crystal & space group & method & remark & net magnetic moment [μB/atom] & experimental value \\
\hline
L21 Co$_{2}$FeGe & - & HSEsol & - & 1.50 & saturation moment per atom 1.525 μB (polycrystal, magnetometry) \\
thulium nickel borocarbide & I4/mmm, no. 139 & PBEsol & 4f moments left out & 0.00 & - \\
Sc2Al & P63/mmc & optB86b-vdW & - & 0.00 & - \\
Cr3Si & Pm-3n & LAK & in its own antiferromagnetic order & 0.00 & - \\